crystal  space group  system  experimental value  method  remark  calculated band gap [eV]
YAlF6  Fm-3m  -  -  DD-r2SCANH  -  13.73
ScAuTe3  Cmc21  -  -  SOGGA11  -  0.00
In$_{2}$Al$_{2}$SbAs$_{3}$  P$\bar{4}$m2  -  -  HSE06  -  1.03
SnGe$_{5}$  Cm  -  -  r2SCAN  -  0.00
MnAg$_{3}$S$_{4}$  I$\bar{4}$2m  -  -  PBEsol+DMFT  -  0.00
MgHg$_{3}$SeTe$_{2}$S  Pm  -  -  WC  -  0.00
oxygen  P4$_{2}$/mnm  at p = 1.5 GPa  -  rVV10  -  0.38
In  I4/mmm  +1.6% uniaxial strain along [110], other dimensions held  unstrained In (I4/mmm): band gap 0 eV (a metal, no gap)  HSE06  -  0.00
niobium diarsenide  P6$_{4}$22  -  NbAs2 (C2/m): band gap 0 eV (a metal, no gap)  PBEsol+DMFT  -  0.00
SrPdRhGe$_{2}$  I$\bar{4}$m2  cell parameters taken from CaPdRhGe$_{2}$  -  PBEsol  -  0.00
Sc$_{4}$SiO$_{8}$  C2/m  -  -  HSE06  -  5.32
CuPt-ordered Ga2AsSb  R3m  -  GaAs0.5Sb0.5 (alloy, F-43m): band gap 0.81 eV  TASK  doubtful: the gap is so narrow that the bands may be crossed or inverted  0.10
NiAlGe  F-43m  +1.6% uniaxial strain along [110]  -  HSEsol  -  0.00
Lu$_{2}$ZnSb  Amm2  -  -  PBEsol  -  0.00
BeCdSeTe  Pmm2  -  -  PBEsol  -  0.96
ordered Ba$_{0.75}$Ca$_{0.25}$Te  Cmmm  +1% biaxial strain parallel to (001)  -  GLLB-SC  -  3.17
Ce$_{4}$Mn$_{4}$SiGe$_{3}$  I4mm  at p = 20 GPa  -  HSE06  -  0.00
AgAuS$_{2}$  C2/m  under uniaxial strain of +2% in the [100] direction  -  LDA (VWN)  -  0.00
WRu2  P-1  -  -  HISS  -  0.00
BaTeSe$_{2}$  P4mm  -  -  HSE12s  -  0.00
Ca$_{2}$RuRhGe$_{2}$  P$\bar{4}$m2  cell parameters taken from Sr$_{2}$RuRhGe$_{2}$  -  HSE06  -  0.00
SnHf2SiO8  P2/m  -  -  HSE06  -  4.05
IrRhPt$_{10}$  C2/m  +4.5% biaxial strain parallel to (001)  -  v2-sregTM  -  0.00
Zr2AuCu  Cmmm  -  -  MS-PBEl  -  0.00
HgIn$_{2}$Se$_{2}$Te$_{2}$  C2  -  -  DD-r2SCANH  -  1.37
ZrTaSi$_{2}$  Pmc2$_{1}$  -  -  HSE06  -  0.00
HfPb2O6  P-31m  -  -  TASK  -  2.05
Nb2W5  R-3m  +1% biaxial strain in the (0001) plane, other dimensions held  -  PBEsol  -  0.00
SrAg$_{5}$  P6/mmm  -  -  r2SCAN+SOC  -  0.00
KNS3  R3m  -  -  HSE06  -  0.37
BaCdCu$_{2}$P$_{2}$  P$\bar{3}$m1  -  -  PBEsol  -  0.00
half-Heusler TaRhSn  -  +4.5% biaxial strain parallel to (001)  -  PBE0  -  1.85